Computed values

When Al$_2$PtIr [Fm-3m] is calculated with MACE-MPA-0 (machine-learned potential) (remark: without LO-TO splitting), the highest zone-center phonon frequency is 283 cm⁻¹.
When NbGaO$_4$ [F-43m] is calculated with BLYP (remark: doubtful), the mean electron effective mass is 1.04 electron masses.
We ran rSCAN on MgScPdIn [F-43m] and found that its volume is 19 Å³ per atom.
When Ga2S2Te [I41md] (+3% uniaxial strain along [100]) is calculated with N12, the mean electronic relative permittivity is 6.019 and the long-wavelength refractive index (mean over directions) is 2.453.
When Al$_3$GaSb$_2$Bi$_2$ [Fmm2] ([010] axis strained by -3%, remaining dimensions unchanged) is calculated with HSE06 hybrid DFT, the lowest optical phonon at the zone centre (negative if imaginary) is 51.39 cm⁻¹.
We ran WC on SrO [P6$_3$/mmc] and found that its calculated band gap is 2.9 eV. Experiment gives SrO (Fm-3m) a band gap of 5.7 eV.
We ran DFT (PBEsol) on HfTi3Zr4N2 [Fmmm] and found that its density of states within about 0.2 eV of the Fermi level is 0.920 states/eV per atom.
When NiGaP [F-43m] is calculated with AM05, the density of states within about 0.2 eV of the Fermi level is 0.295 states/eV per atom, the mean Fermi velocity is 6.311 10⁵ m/s, the shear modulus (Hill average) is 34.03 GPa, the Young's modulus (Hill average) is 94.41 GPa, the elastic constant C11 is 168.5 GPa and the elastic constant C12 is 124.8 GPa.
We ran MS-B86bl on Fe$_2$ErSi$_2$ [I4/mmm] (-2% (001) biaxial strain) and found that its net magnetic moment is 0.9 μB per atom.
When CrW$_2$Si$_2$C$_5$ [P3m1] is calculated with HSE06 hybrid DFT, the calculated band gap is 0.0 eV.
We ran rVV10 on AuAgN$_4$Te$_2$ [P-1] ([010] axis strained by +1.5%, remaining dimensions unchanged) and found that its lowest optical phonon at the zone centre (negative if imaginary) is 38.77 cm⁻¹.
When FeC$_2$N$_2$S$_2$ [C2/m] (+1.5% [100] uniaxial strain) is calculated with rVV10 (remark: not the ground state), the volume is 17 Å³ per atom. In the lab, unstrained FeC2N2S2 (C2/m) shows a volume of 16.92 Å³/atom (10 K, diffraction).
When Sc$_3$La [Cmmm] is calculated with DFT (PBEsol), the volume is 26 Å³ per atom.
We ran DFT (PBEsol) on IrRh$_3$ [Pm-3m] (+3% [001] uniaxial strain) and found that its density of states within about 0.2 eV of the Fermi level is 1.275 states/eV per atom, its mean Fermi velocity is 5.033 10⁵ m/s, its energy relative to the unstrained cell is 14.21 meV/atom and its uniaxial stress, positive in tension is 11.06 GPa.
We ran r2SCAN meta-GGA on V$_2$Ti$_4$CN [P-3m1] and found that its formation energy is -0.7 eV per atom.
We ran WC on rhombohedral NiF$_3$ [R-3c] and found that its net magnetic moment is 0.3 μB per atom.
We ran r2SCAN meta-GGA on delta-Al$_3$Pd$_2$ [P-3m1] (at 3 GPa) and found that its lattice constant a is 4.181 Å, its lattice constant c is 5.144 Å, its density is 6.264 g/cm³, its mean distance to the nearest neighbour is 2.517 Å, its shortest distance from Al to its first shell of neighbours is 2.510 Å and its longest distance from Al to its first shell of neighbours is 3.026 Å. When Al3Pd2 (D5_13, P-3m1) at ambient pressure is measured, a = 4.219, c = 5.161 Å. When Al3Pd2 (P-3m1) at ambient pressure is measured, the density is 6.132 g/cm³ (X-ray).
We ran r2SCAN meta-GGA on calcium titanate-type Al$_2$MgO$_4$ ([001] axis strained by +1%, remaining dimensions unchanged) and found that its energy relative to the unstrained cell is 1.102 meV/atom and its uniaxial stress, positive in tension is 4.090 GPa.
We ran HSE12s on AuPt [Pmmn] and found that its density of states within about 0.2 eV of the Fermi level is 0.564 states/eV per atom and its mean Fermi velocity is 5.450 10⁵ m/s.
When Y3Au2Ga [P4/mmm] is calculated with rMS-RPBEl, the volume is 23 Å³ per atom.
We ran r2SCAN meta-GGA on CoMoP [P-62m] and found that its density is 8.600 g/cm³, its mean distance to the nearest neighbour is 2.255 Å, its lattice constant a is 5.758 Å, its lattice constant c is 3.750 Å and its mean distance from the Mo site to its 15 nearest neighbours is 2.746 Å.
We ran DFT (PBEsol) on InKSi$_2$O$_6$ [C2/c] and found that its elastic Debye temperature is 530.3 K.
When AuTi$_6$As$_2$ [P-62m] is calculated with DFT (PBEsol), the lowest optical phonon at the zone centre (negative if imaginary) is 106.7 cm⁻¹, the resistivity from phonons at 300 K (in the basal plane) is 102.0 μΩ cm, the resistivity from phonons at 300 K (along c) is 22.64 μΩ cm, the electron-phonon coupling constant λ is 0.309 and the electrons' mean free path at 300 K is 3.951 nm.
When LaCaAsTe [R3m] is calculated with DFT (PBEsol), the elastic Debye temperature is 257.7 K.
When PtSnHf$_2$Se$_8$ [P3m1] is calculated with r2SCAN meta-GGA, the calculated band gap is 0.4 eV.
When Au (+1.5% [001] uniaxial strain) is calculated with r2SCAN meta-GGA (remark: doubtful: the k-mesh, or the interpolation on it, may be too coarse), the energy relative to the unstrained cell is -0.240 meV/atom and the uniaxial stress, positive in tension is 0.203 GPa.
When fluorite-type In$_2$Au (-0.8% [111] uniaxial strain) is calculated with HSE06 hybrid DFT, the calculated band gap is 0.0 eV. In the lab, unstrained In2Au (Fm-3m) shows a band gap of 0 eV (a metal, no gap).
We ran SevenNet-0 (machine-learned potential) on Al$_2$MgGeN$_4$ [I-42m] and found that its lowest optical phonon at the zone centre (negative if imaginary) is 262.0 cm⁻¹.
We ran DFT-LDA on Al$_3$Ta [P4/mmm] and found that its volume is 16 Å³ per atom. In the lab, Al3Ta (I4/mmm) shows a volume of 15.75 Å³/atom (293 K, diffraction).
We ran DFT (PBEsol) on WMo$_3$O$_{12}$ [P1] (+1.5% (001) biaxial strain) and found that its lowest optical phonon at the zone centre (negative if imaginary) is 36.53 cm⁻¹.
We ran DFT (PBEsol) on InK$_5$O$_2$S [P4/mmm] and found that its formation energy is -1.0 eV per atom.
When RbIF2 [C2/m] is calculated with HSE06 hybrid DFT, the calculated band gap is 3.4 eV.